Q: What does MS2 give for Lu$_2$ZrRh (P4/mmm) (in the Hf$_2$ZrRh lattice)?
A: The calculated energy band gap is 0.0 eV.

Q: What does HISS give for B2 NiMn (Pm-3m) (+3% uniaxial strain along [111])?
A: The calculated energy band gap is 0.0 eV.
Experimentally, unstrained NiMn (L1_0, P4/mmm) has a band gap of 0 eV (a metal, no gap).

Task: estimate the PBE0-1/3 result for zincblende SiGe (F$\bar{4}$3m) (P = 6 GPa).
Answer: calculated energy band gap 2.1 eV
When Si0.5Ge0.5 (alloy, amorphous) is measured, the optical gap is 1.43 eV (film, hydrogenated a-Si,Ge:H, about 50 at.% Ge, magnetron sputtered, Tauc plot).

Task: estimate the HSE12s result for LaAl2Sb (P4/mmm) (on the lattice of LaSn2Sb).
Answer: calculated energy band gap 0.0 eV

Q: What does r²SCAN+D3(BJ) give for MgZn$_3$O$_4$ (P$\bar{4}$m2)?
A: The calculated energy band gap is 1.7 eV.
When Mg0.25Zn0.75O (alloy, wurtzite, P63mc) is measured, the band gap is 3.8 eV (film, 300 K, optical absorption).

Task: estimate the PBEsol+U result for Mg$_2$CdZnS$_4$ (I$\bar{4}$2m).
Answer: calculated energy band gap 2.4 eV

Q: What does HSE06 hybrid DFT give for Ca$_3$SrTaNbO$_9$ (P3m1)?
A: The calculated energy band gap is 4.5 eV.

Task: estimate the HSE06 hybrid DFT result for NaAuCdS$_2$ (P3m1).
Answer: calculated energy band gap 0.0 eV

Q: What does B3LYP give for Mg$_3$Zn$_2$O$_5$ (I4/mmm)?
A: The calculated energy band gap is 4.4 eV.

Task: estimate the DD-r²SCANH result for BiInO$_3$ (Pna2$_1$) (-1.2% equibiaxial strain in (001)).
Answer: calculated energy band gap 4.7 eV

Q: What does optB86b-vdW give for 8H-ZnS (P63mc) (at 3 GPa)?
A: The calculated energy band gap is 2.3 eV.
Experimentally, ZnS (8H, P63mc) at ambient pressure has a band gap of 3.83 eV.

Q: What does HSE06 hybrid DFT give for Pb2GeSn (Pmm2) (at 3 GPa)?
A: The calculated energy band gap is 0.0 eV.